r²SCAN+DMFT at 600 K with a fixed double counting run on LuNi4Sn2 [I4/mcm] finished: relative DMFT spectral weight of the magnetic ions at the poorer gap edge (taken as 0 for no gap or a gap set by a wide band) = 0.00 %
r²SCAN+rVV10 run on Cr2IrSe5 [C2/c] finished: mass density = 7.75 g/cm³, formation energy with respect to competing phases = 154 meV/atom, E_coh = 4.10 eV per atom, electronic DOS g(EF) = 0.40 per eV per atom
DFT-r2SCAN run on YGa3Ge [P-1, no. 2] finished: mean atomic volume = 19.7 Å^3/atom
HSE06 with spin-orbit coupling run on SrSn3Se4 [Pm-3m] finished: HSE06+SOC band gap = 0.00 eV
DFT-r2SCAN run on Ba6Ni3O10 [Immm, no. 71] finished: mean atomic volume = 16.0 Å^3/atom
r²SCAN+U run on Ru2VO4F2 [Pbcn] (remark: the magnetic order is undecided) finished: largest local moment = 1.44 Bohr magnetons, magnetization = 0.00 T, modulus of the electron spin polarization P(EF) = 0.00 %, FM stabilisation energy against the most favourable competing order = -39 meV per magnetic atom
the learned potential PET-MAD, at its own relaxed structure and not DFT's run on Nb2Te3 [P21/m, no. 11] finished: MLIP-relaxed volume = 25.41 Å^3/atom, formation energy ΔEf with structures relaxed and evaluated by a machine-learned interatomic potential = -0.548 eV per atom, ML-potential decomposition energy (negative if stable, all structures relaxed with the same potential) = 11 meV/atom
DFT-r2SCAN run on KSrTiRuO6 [Pmmm, no. 47] finished: largest local moment = 1.33 Bohr magnetons, magnetization = 0.00 T, FM stabilisation energy against the most favourable competing order = -245 meV per magnetic atom
DFT-r2SCAN run on Na4Ni5O10 [P-1], (10-3) surface finished: surface energy γ = 0.71 J/m2
DFT-r2SCAN run on ZnGa2S4 (zinc gallium sulfide) [I-42d, no. 122] finished: theoretical energy band gap = 2.27 eV
r²SCAN+U run on SrCoO2 [I-42d] finished: heat of formation = -2.07 eV per atom
DFT-r2SCAN run on Co3Ni [Pmmn] finished: magnetic moment = 1.50 μB per atom
DFT-r2SCAN run on MgO (magnesium monoxide) [Pm-3m, no. 221] finished: mean atomic volume = 9.0 Å^3/atom; vs expt.: MgO (Fm-3m): volume = 9.31 Å³/atom (296 K, diffraction)
DFT-r2SCAN run on Nb3Mn2C [P4132] finished: magnetic moment = 0.00 μB per atom
r²SCAN+rVV10 run on ZnBe2Te3 [Cmc21] finished: mass density = 5.34 g/cm³, formation energy with respect to competing phases = 10 meV/atom, E_coh = 3.30 eV per atom
DFT-r2SCAN run on (112) ScCoPdIn surface [P4/nmm, no. 129] finished: surface energy γ = 1.51 J/m2